optB88-vdW gives orthorhombic CN in Pnnm, #58 a V/N of 6.4 Å3/atom.
PBEsol predicts that orthorhombic tin disulfide in Pbcn, #60 has a V/N of 22.1 Å3/atom.
PBEsol predicts that Zr2CuAl2 in P4/mbm has a V/N of 17.7 Å3/atom.
LDA gives cubic Na7LiO4 in P-43m, #215 a V/N of 12.6 Å3/atom.
PET-OMat-S (machine-learned potential) predicts that Ta2NbV3Mn6 in Cmmm (+3% biaxial strain in the (010) plane) has a V/N of 13.6 Å3/atom.
PET-OMat-S (machine-learned potential) predicts that trigonal Ga2AlBP4 in P3m1, #156 has a V/N of 18.5 Å3/atom.
r2SCAN+SOC predicts that Au2ZnGeS3Te in Cm has a V/N of 23.5 Å3/atom.
SevenNet-l3i5 (machine-learned potential) predicts that Sc3InN4 in I4/mmm (at 1.5 GPa) has a V/N of 11.9 Å3/atom.
PBEsol predicts that tetragonal Ti8Fe2ZnCd in I4/mmm, #139 (+0.75% uniaxial strain along [001]) has a V/N of 15.2 Å3/atom.
HSE06 gives orthorhombic NbAsS in Immm, #71 (-3% uniaxial strain along [001]) a V/N of 17.4 Å3/atom.
AM05 gives tetragonal PdAuAgIn in I-4m2, #119 a V/N of 16.9 Å3/atom.
r2SCAN+rVV10 predicts that orthorhombic TiNiGe in Pnma, #62 (-1.5% biaxial strain in the (001) plane) has a V/N of 13.3 Å3/atom.
HISS predicts that triclinic Mg3Hf4Zr2N3 in P-1, #2 has a V/N of 17.4 Å3/atom.
HSE06 gives orthorhombic CaSc2PdPt in Cmcm, #63 a V/N of 22.8 Å3/atom.
Measurements on unstrained TiC (Fm-3m) find a volume of 10.13 Å³/atom (diffraction). TM predicts that rock-salt TiC in Fm-3m (+2% uniaxial strain along [111]) has a V/N of 10.2 Å3/atom.
PBEsol predicts that BaLaIn2 in P4/mmm has a V/N of 32.9 Å3/atom.
LDA gives tetragonal K2RuO2Cl4 in I4/mmm, #139 a V/N of 20.6 Å3/atom.
PBEsol predicts that trigonal Rh2CoAl3 in P-3m1, #164 has a V/N of 12.6 Å3/atom.
PET-OMat-S+D3(BJ) (machine-learned potential) gives monoclinic iodyl fluoride in Cc, #9 (+1% biaxial strain in the (010) plane) a V/N of 16.4 Å3/atom.
MACE-MPA-0 (machine-learned potential) gives tetragonal SrCaLa2Cu in P4/mmm, #123 a V/N of 38.1 Å3/atom.
r2SCAN+D3(BJ)-ATM gives cubic Ba2NbSnO6 in Fm-3m, #225 a V/N of 14.8 Å3/atom.
vdW-DF3-opt2 predicts that monoclinic PtS2Cl2 in C2/m, #12 (+1.6% uniaxial strain along [010]) has a V/N of 20.7 Å3/atom.
optB88-vdW predicts that rhombohedral Mg4Rh3Cu in R-3m, #166 has a V/N of 15.0 Å3/atom.
PBEsol gives tetragonal Zr4MgSn in I422, #97 a V/N of 22.0 Å3/atom.